When Sm$_4$Ni$_4$O$_{11}$ (P-1) is calculated with r2SCAN+U, the volume is 11.6 Å³/atom.
We ran DFT (PBE) on CuPO$_3$ (R3) and found that its volume is 38.1 Å³/atom.
When spinel LiTi$_2$O$_4$ is calculated with r2SCAN meta-GGA, the volume is 10.5 Å³/atom. Measurements on it find a volume of 10.55 Å³/atom (diffraction).
We ran r2SCAN meta-GGA on MgIn$_2$S$_4$ (P3m1) and found that its volume is 24.3 Å³/atom. In the lab, MgIn2S4 (Fd-3m) shows a volume of 21.80 Å³/atom (diffraction).